| crystal | space group | system | theory | remark | result | measured |
|---|---|---|---|---|---|---|
| monoclinic ordered In₀.₂₅Ga₀.₇₅Se₀.₅S₀.₅ | Pm, No. 6 | 2D form, 2 layers | PBE+D3(BJ) | - | theoretical electronic band gap 1.6 eV | - |
| trigonal Zn₃SSeTe | P3m1, No. 156 | point defect Bi(S) (site 2 of 2), 1 in 6 | SevenNet-0 (machine-learned potential) | - | substitutional energy 2.2 eV | - |
| rutile TiO₂ | P4₂/mnm, No. 136 | point defect V(Ti)×, 48-atom cell, O-rich | MACE-MPA-0 (machine-learned potential) | - | E_form 3.3 eV | - |
| rhombohedral SbVN₂Cl₂ | R3m, No. 160 | 2D form, 1 layer | PBE+D3(BJ) | - | formation energy -0.4 eV/atom | - |
| monoclinic ordered PtS₀.₅Se₁.₅ | Pm, No. 6 | 2D form, 2 layers | rev-vdW-DF2 | doubtful | electron affinity 5.2 eV | - |
| InGaN2 | Pmn21 | - | RPBE | doubtful: it includes the strain energy of another functional's geometry | formation energy 0.0 eV/atom | - |
| (001) marcasite FeTe₂ surface | Pnnm, No. 58 | 3.8 Å film | DFT (r2SCAN) | doubtful: it includes the strain energy of another functional's geometry | surface energy σ 0.8 J/m² | - |
| (0001) trigonal WMo₂ surface | P3̄m1, No. 164 | 13.6 Å film | r2SCAN+rVV10 | - | theoretical electronic band gap 0.0 eV | - |
| CsPbI₂Br perovskite | P4/mmm, No. 123 | - | DFT (r2SCAN) | - | direction-averaged hole mass mh (harmonic mean) 0.159 mₑ | - |
| WTe2 | - | In substituting for W in a sheet, 8.33% In | DFT (PBE) | - | workfunction 4.5 eV | - |
| Ge2SiN4 | Imma | Ga substituting for Si, 1 in 4 | DFT (PBEsol) | - | substitutional energy 3.6 eV | - |
| monoclinic Cu₃Al₄ | C2/m, No. 12 | - | MACE-MPA-0 (machine-learned potential) | - | atomic volume 14 Å3/atom | - |
| (110) cubic CuInAl surface | F4̄3m, No. 216 | 4.3 Å film | DFT (PBE) | - | workfunction 4.2 eV | - |
| h-MgO | P6₃/mmc, No. 194 | - | LAK | - | theoretical electronic band gap 4.3 eV | MgO (Fm-3m): band gap 7.8 eV |
| monoclinic TaSnSe₄ | P2/m, No. 10 | 2D form, 1 layer | PBE+D3(BJ) | - | formation energy -0.4 eV/atom | - |
| HfZrO4 | Pc | (010) surface, 15.1 Å film | DFT-LDA | doubtful: it includes the strain energy of another functional's geometry | surface energy σ 2.2 J/m² | - |
| tetragonal LaY₃P₄ | I4/mmm, No. 139 | point defect V(Y)× (site 2 of 2), 32-atom cell, from the pure elements | WC | doubtful: it includes the strain energy of another functional's geometry | E_form 7.4 eV | - |
| ThGaSi | I-4m2 | neutral Th vacancy (next to 4 Ga and 8 Si), 30-atom cell, from the pure elements | DFT (PBEsol) | - | E_form 3.7 eV | - |
| cubic ordered Al₀.₇₅Ga₀.₂₅Sb | P4̄3m, No. 215 | - | SCAN | doubtful: it includes the strain energy of another functional's geometry | formation energy referenced to the F4̄3m phases of GaSb and AlSb 3.086 meV/atom | - |
| orthorhombic PdNiInSb | Pmn2₁, No. 31 | - | PET-OMat-S (machine-learned potential) | without LO-TO splitting | highest optical phonon frequency at Γ 203 cm-1 | - |
| monoclinic LuInGaAlO₆ | Cm, No. 8 | - | PBE+D3 | - | atomic volume 12 Å3/atom | - |
| (110) tetragonal Na₂BrF surface | P4/mmm, No. 123 | 14.0 Å film | HSE06@PBE | - | VBM depth below vacuum 7.8 eV | - |
| Mg5ZnO6 | Cmmm | Na substituting for Mg (site 3 of 3), 1 in 20 | PW91 | doubtful: it includes the strain energy of another functional's geometry | substitutional energy 3.9 eV | - |
| cubic ordered Hf₀.₇₅Ti₀.₂₅N | Pm3̄m, No. 221 | substitutional vanadium impurity at the Ti site, 1 in 4 | DFT (PBEsol) | - | substitutional energy 1.7 eV | - |
| (101̄1) rhombohedral GaAlO₃ surface | R3̄, No. 148 | 8.1 Å film | HSE06@PBE | - | theoretical electronic band gap 4.6 eV | GaAlO3 (alloy, R-3c): band gap 6.45 eV (film, XPS energy-loss onset) |
| (101̄0) NiAs-type PtSn surface | P6₃/mmc, No. 194 | 14.3 Å film | DFT (PBEsol) | - | workfunction 4.4 eV | - |
| orthorhombic ordered W₀.₇₅Mo₀.₂₅Se₂ | Pmm2, No. 25 | point defect S(Se) (site 3 of 4), 1 in 16 | PBE+D3(BJ) | - | cell parameter a 3.272 Å; lattice parameter b 12.75 Å; c-axis lattice parameter 5.667 Å; mean dopant–neighbour distance over the 3 closest atoms 2.411 Å; ΔV/V (per-atom volumes) -0.714 % | - |
| (112̄0) trigonal In₂NAs surface | P3m1, No. 156 | 3.9 Å film | AM05 | - | electron affinity 3.4 eV | - |
| monoclinic LuScTa₂O₈ | P2, No. 3 | point defect Mo(Ta) (site 1 of 2), 1 in 4 | DFT (r2SCAN) | - | net μ_spin per cell 1 Bohr magnetons; maximum local spin moment 0.827 Bohr magnetons | - |
| orthorhombic ordered SnS₁.₅Se₀.₅ | Imm2, No. 44 | point defect As(Se), 1 in 4 | DFT-LDA | - | theoretical HOMO-LUMO gap 0.000 eV | - |
| monoclinic CoCu | C2/m, No. 12 | - | DFT (PBE) | - | density of states N(E) averaged over approximately EF ± 0.2 eV 0.979 states/eV per atom; mean magnitude of the group velocity on the Fermi surface 2.619 10⁵ m/s; spin polarisation near the Fermi level -65.33 %; maximum local spin moment 1.596 Bohr magnetons | - |
| (001) orthorhombic CaGe surface | Cmcm, No. 63 | 3.9 Å film | DFT (PBE) | - | theoretical electronic band gap 0.0 eV | - |